Computed values

With DFT-PBEsol, we obtain for InAlMgO4 in R3m a computed minimum direct band gap of 2.590 eV. With GW (G0W0@PBE), we obtain for ScInGa2O6 in #146 (+1.5% (0001) biaxial strain) a computed minimum direct band gap of 4.243 eV. Calculations on GaSc2AlN4 in I4/mmm (at 6 GPa) with DFT-HSE06 yield a computed minimum direct band gap of 1.915 eV. With GW (G0W0@PBEsol), we obtain for galena (PbS) in Fm-3m (+0.8% uniaxial strain along [001]) a computed minimum direct band gap of 0.773 eV. Experiment gives unstrained PbS (rocksalt, Fm-3m) a smallest direct gap of 0.41 eV (300 K, direct). Calculations on HfSiO4 in #13 (P = 8 GPa) with DFT-PBEsol yield a computed minimum direct band gap of 4.337 eV. Calculations on Cd4HfSnO8 in #10 (+1% (010) biaxial strain) with PBE0@PBE yield a computed minimum direct band gap of 2.812 eV. With DFT-PBEsol, we obtain for Y2O3 in R-3c a computed minimum direct band gap of 4.495 eV. Experimentally, Y2O3 (Ia-3) has a band gap of 5.6 eV (approximate value). Calculations on AlTaO4 in Pbcn (-3% biaxial strain in the (100) plane) with HSE06@PBE yield a computed minimum direct band gap of 5.465 eV. With DFT-PBEsol, we obtain for K2TaAsO6 in #225 a computed minimum direct band gap of 1.663 eV. Calculations on TaIrS4 in #31 (+1.6% (001) biaxial strain, out-of-plane dimension fixed) with HSE06@PBE yield a computed minimum direct band gap of 1.197 eV. Calculations on a sheet of AlOCl (on the lattice of VOCl) with DFT-HSE06 yield a computed minimum direct band gap of 7.109 eV. Calculations on MgCdZn2O4 in P3m1 with DFT (LDA) yield a computed minimum direct band gap of 0.310 eV. Calculations on WMoSe4 in #187 (+1.6% (0001) biaxial strain, out-of-plane dimension fixed) with DFT-PBEsol yield a computed minimum direct band gap of 1.125 eV. Experimentally, unstrained WMoSe4 (alloy, P63/mmc) has a smallest direct gap of 1.56 eV (optical absorption at room temperature). Calculations on cubic CsCdCl3 in #221 (+2% (001) biaxial strain) with DFT-PBEsol yield a computed minimum direct band gap of 2.133 eV. In the lab, unstrained CsCdCl3 (P63/mmc) shows an optical gap of 4.75 eV (optical absorption). Calculations on MoWS4 in C2/m (+0.5% biaxial strain in the (100) plane) with GFN1-xTB (tight binding) yield a computed minimum direct band gap of 2.035 eV. Experiment gives unstrained Mo0.5W0.5S2 (alloy, 2H, P63/mmc) a smallest direct gap of 1.94 eV (80 K, reflectance spectroscopy). Calculations on In2PI in P-6m2 with HSE06@PBE yield a computed minimum direct band gap of 1.093 eV.